First-principles data

compound; space group; case; functional; remark; result; measured
β-Si3N4; P63/m; started as P63; MACE-MPA-0+D3(BJ) (machine-learned potential); -; energy relative to the P31c phase -8.99 meV per atom; -
Re3MoO12; Im-3m, #229; -; MACE-MPA-0 (machine-learned potential); -; "modulus of rigidity (Hill average) 109.2 GPa; Young's modulus E in the Hill approximation 279.1 GPa; Poisson's ratio (Voigt–Reuss–Hill average) 0.278; longitudinal acoustic velocity (polycrystalline average) 7.466 km s⁻¹; shear sound speed (polycrystalline) 4.141 km s⁻¹; Debye temperature from elastic constants 572.5 K"; -
Cd3V2O8; Pmc21, #26; -; r2SCAN; -; magnetic moment 0.00 Bohr magnetons per atom; -
MgZnO2; Cm, #8; -; r2SCAN; -; average volume per atom 11.8 Å^3/atom; -
PtTe; R-3m; -; PBE+D3(BJ); -; average volume per atom 22.3 Å^3/atom; volume = 22.65 Å³/atom (diffraction)
W3Mo2; Fmmm, #69; -; PBEsol; -; "lattice parameter along the a axis 3.145 Å; unit-cell parameter b 4.452 Å; length of lattice vector c 22.25 Å; theoretical density 15.85 g/cm^3; nearest-neighbor distance averaged over all atoms 2.718 Å; shortest Mo–X distance (X in the first shell) 2.712 Å"; -
TaNbO5; C2/m, #12; pressure: 6 GPa; PBEsol; -; average volume per atom 13.4 Å^3/atom; -
K2ZnO2; Immm, #71; -; MACE-MPA-0 (machine-learned potential); -; formation energy per atom -1.28 eV per atom; -
spinel LiTi2O4; Fd-3m; -0.75% biaxial strain in the (001) plane; MACE-MPA-0 (machine-learned potential); -; average volume per atom 10.7 Å^3/atom; unstrained LiTi2O4 (Fd-3m): volume = 10.55 Å³/atom (diffraction)
SiGe7; P-43m, #215; -; SevenNet-l3i5 (machine-learned potential); -; average volume per atom 23.3 Å^3/atom; -
Zr3O; R-3c, #167; +1% [0001] uniaxial strain; PBE; -; "lattice parameter along the a axis 5.642 Å; length of lattice vector c 15.79 Å; theoretical density 6.632 g/cm^3; nearest-neighbor distance averaged over all atoms 2.277 Å; shortest Zr–X distance (X in the first shell) 2.277 Å; longest Zr–X distance (X = first-shell neighbor) 2.277 Å"; unstrained Zr3O (R-3c): a = 5.63, c = 15.592 Å (diffraction)
SnWO5; I4mm, #107; -; PET-OMAD-S (machine-learned potential); without LO-TO splitting; highest optical phonon frequency at Γ 1009 1/cm; -
In4AlGaSe3S3; Cm, #8; ε_biax = +1% in the (001) plane; SevenNet-l3i5+D3(BJ) (machine-learned potential); doubtful: it relaxed to a cell whose proportions differ from the given one's by over 8%; "ΔE vs. the undeformed cell 1.069 meV per atom; direction-averaged in-plane stress σ_ip (positive for tension) 0.753 GPa"; -
Ge3Sb4; P31c, #159; -; PBEsol; -; "theoretical density 5.518 g/cm^3; nearest-neighbor distance averaged over all atoms 2.692 Å; lattice parameter along the a axis 11.15 Å; length of lattice vector c 7.876 Å; ⟨d⟩ from the Sb site to its 3 NNs 2.722 Å"; -
MgZn4O5; Cm, #8; ε_biax = +1% in the (100) plane; rigid-ion Morse (force field); -; "ΔE vs. the undeformed cell 1.248 meV per atom; direction-averaged in-plane stress σ_ip (positive for tension) 1.710 GPa"; -
W3Re; P2/m; +1% biaxial strain in the (001) plane; EAM (force field); -; "ΔE vs. the undeformed cell 6.417 meV per atom; direction-averaged in-plane stress σ_ip (positive for tension) 6.453 GPa"; -